Computed values

At the PBEsol level, MgCd2ZnTe4 [Pm, #6] (remark: doubtful) shows a static relative permittivity of 11.1.
According to PBEsol, HfSnO4 [Cmmm, #65] (-2.25% isotropic strain within the (001) plane) has a static relative permittivity of 17.1.
At the r²SCAN level, LiBF4 [Cmcm, #63] shows a static relative permittivity of 4.8.
According to PBEsol, half-Heusler TaFeSb [F-43m] (-1% biaxial strain in the (001) plane) has a static relative permittivity of 34.9.
At the PBE level, Sr2GaTaO6 [I4/m, #87] (+0.5% isotropic strain within the (001) plane) shows a static relative permittivity of 32.7. Experimentally, unstrained Sr(Ga0.5Ta0.5)O3 (alloy, cubic) has a static permittivity of 26.9.
At the LDA level, BaSrHfTiO6 [Pmm2, #25] (-3% isotropic strain within the (001) plane) shows a static relative permittivity of 29.5.
According to r²SCAN, Pb3ZrTi2O9 [Pmm2, #25] has a static relative permittivity of 83.5.
At the PBE level, AlN [F-43m, #216] (+1% isotropic strain within the (111) plane) shows a static relative permittivity of 8.8. In the lab, AlN (F-43m) shows a static permittivity of 8.07 (film, from the ellipsometric dielectric function).
According to PBEsol, wurtzite BP [P63mc, #186] has a static relative permittivity of 9.4. Experiment gives BP (phase not stated) a static permittivity of 11 (zero frequency).
According to PBEsol, Al3GaP4 [P-43m, #215] (under uniaxial strain of -0.75% in the [001] direction) has a static relative permittivity of 11.1.
According to PBEsol, Al2PAs [R3m, #160] (under uniaxial strain of -0.5% in the [0001] direction) has a static relative permittivity of 11.0.
At the PBE level, Al3AsSb2 [Imm2, #44] (-3% isotropic strain within the (001) plane) (remark: doubtful) shows a static relative permittivity of 12.9.
At the PBEsol level, B3P2N [Cmc21, #36] (remark: doubtful) shows a static relative permittivity of 10.9.
At the PBE level, α-cristobalite SiO2 [P41212, #92] (under uniaxial strain of -0.5% in the [001] direction) shows a static relative permittivity of 4.0. Measurements on unstrained SiO2 (cristobalite, P41212) find a static permittivity of 3.81 (ceramic, microwave frequency).
At the PBEsol level, LiF shows a static relative permittivity of 8.7. As measured, it has a static permittivity of 9.04.
According to r²SCAN, CaFCl [P63/mmc, #194] (+2% isotropic strain within the (11-20) plane) has a static relative permittivity of 26.6.
At the PBE level, AlBN2 [P-4m2, #115] shows a static relative permittivity of 10.6.
According to r²SCAN, Zn2InAlO5 [P63/mmc, #194] (-1% isotropic strain within the (0001) plane) has a static relative permittivity of 9.3.
According to PBEsol, Al4PAs3 [R3m, #160] has a static relative permittivity of 11.3.
According to LDA, MgZn2Se3 [Imm2] has a static relative permittivity of 9.0.
According to PBEsol, aragonite-type PbCO3 has a static relative permittivity of 25.4. As measured, PbCO3 (Pnma) has a static permittivity of 18.1 (289 K).
According to PBE, 2H-SiC [P63mc] (+1% biaxial strain in the (0001) plane) has a static relative permittivity of 10.7. In experiments on unstrained SiC (cubic), the static permittivity is 9.72 (298 K, from infrared).
According to PBE, zircon-type ZrSiO4 has a static relative permittivity of 13.5. When it is measured, the static permittivity is 12 (zircon, ceramic, approximate value).
According to PBE, cubic RbZnF3 (+1% isotropic strain within the (111) plane) has a static relative permittivity of 10.0.